Simulation summary

* (-312) TB in β-Ga₂O₃: HSE06 (remark: from thin grains and few k-points, so it can be tenths of an eV off; the two grains' band edges are offset, which narrows the gap; a lower structure may exist) calculated forbidden gap 3.70 eV, highest occupied level relative to the bulk VBM -0.02 eV, lowest empty level referenced to the bulk CBM -0.13 eV
* (302)/[010] symmetric tilt GB of rutile SnO₂: HSE06 (remark: from thin grains and few k-points, so it can be tenths of an eV off; the two grains' band edges are offset, which narrows the gap; a lower structure may exist) calculated forbidden gap 2.73 eV, highest occupied level relative to the bulk VBM 0.09 eV, lowest empty level referenced to the bulk CBM -0.07 eV
* the Σ39 (752)[-111] symmetric tilt grain boundary in diamond-cubic Si: r2SCAN (remark: from thin grains and few k-points, so it can be tenths of an eV off) calculated forbidden gap 1.05 eV
* lithium metaniobate [R3c], LiNbO₃-type, uniaxial compression along [2-1-10], other stress components relaxed: r2SCAN (remark: on a k-mesh that may miss the band edges) calculated E_g under 10% compression 3.62 eV, calculated E_g under 12% compression 3.50 eV, calculated E_g under 14% compression 3.39 eV, calculated E_g under 16% compression 3.34 eV
* (221) TB in monoclinic HfO₂: HSE06 (remark: from thin grains and few k-points, so it can be tenths of an eV off; the two grains' band edges are offset, which narrows the gap) calculated forbidden gap 5.45 eV, highest occupied level relative to the bulk VBM -0.02 eV, lowest empty level referenced to the bulk CBM -0.07 eV
* SiC [F-43m], in tension along [110], other stresses relaxed: HSE06 on r2SCAN geometries (remark: on a coarse k-mesh that may miss the band edges) band gap at the r2SCAN maximum stress 0.00 eV
* calcium difluoride [Fm-3m], CaF2-type, under uniaxial tensile stress along [100]: r2SCAN (remark: on a k-mesh that may miss the band edges) calculated energy gap E_g at tensile strain ε = 0% 8.04 eV, calculated energy gap E_g at tensile strain ε = 1% 7.98 eV, calculated energy gap E_g at tensile strain ε = 2.5% 7.88 eV, calculated energy gap E_g at tensile strain ε = 5% 7.67 eV, calculated energy gap E_g at tensile strain ε = 7.5% 7.42 eV, calculated energy gap E_g at tensile strain ε = 10% 7.15 eV
* PtAl [P213], free-standing 0.46 nm diameter [110] nanowire, 8 atoms per repeat, as Al4Pt4: RPBE on rescaled r2SCAN geometries (remark: partly reconstructed from the ideal cut) calculated energy gap 0.29 eV; vs measured: undoped PtAl (P213): band gap = 0 eV (a metal, no gap)
* boron monoarsenide [F-43m], under [111] uniaxial tensile stress: r2SCAN (remark: on a k-mesh that may miss the band edges) calculated energy gap E_g at tensile strain ε = 12.5% 0.82 eV, calculated energy gap E_g at tensile strain ε = 15% 0.48 eV, calculated energy gap E_g at tensile strain ε = 16.2% 0.41 eV, calculated energy gap E_g at tensile strain ε = 17.5% 0.50 eV
* free-standing monolayer 2H-MoTe2: HSE06 calculated E_gap 1.57 eV
* tantalum monophosphide [I4₁md], freestanding nanowire (growth direction [100], diameter 0.49 nm), 4 atoms/cell, cell formula Ta₂P₂: r2SCAN (remark: another spin state competes) calculated energy gap 0.24 eV; vs measured: undoped TaP (I41md): band gap = 0 eV (metallic, no gap)
* ceric oxide [Fm-3m], CaF2-type, under uniaxial tensile stress along [111]: r2SCAN (remark: on a k-mesh that may miss the band edges) calculated energy gap E_g at tensile strain ε = 0% 2.16 eV, calculated energy gap E_g at tensile strain ε = 1% 2.14 eV, calculated energy gap E_g at tensile strain ε = 2.5% 2.12 eV, calculated energy gap E_g at tensile strain ε = 5% 2.12 eV, calculated energy gap E_g at tensile strain ε = 7.5% 2.11 eV, calculated energy gap E_g at tensile strain ε = 10% 2.09 eV
* germanium [Fd-3m], under [100] uniaxial tensile stress: HSE06 on r2SCAN geometries (remark: on a coarse k-mesh that may miss the band edges) band gap at the r2SCAN maximum stress 0.00 eV
* lithium metatantalate [R3c], LiNbO₃ structure, sheared on the (0001) plane in the [-1100] direction, all other stresses zero: HSE06 on r2SCAN geometries (remark: past the first instability in r2SCAN; on a coarse k-mesh that may miss the band edges) band gap at the r2SCAN maximum stress 5.69 eV
* AlN [P63mc], wurtzite structure, in biaxial tension in (0001), equal strains in the plane, free along its normal: HSE06 on r2SCAN geometries (remark: on a coarse k-mesh that may miss the band edges) band gap at the r2SCAN maximum stress 4.12 eV
* GaAs [F-43m], in compression along [111], other stresses relaxed: HSE06 on r2SCAN geometries (remark: past the first instability in r2SCAN; on a coarse k-mesh that may miss the band edges) band gap at the r2SCAN maximum stress 0.00 eV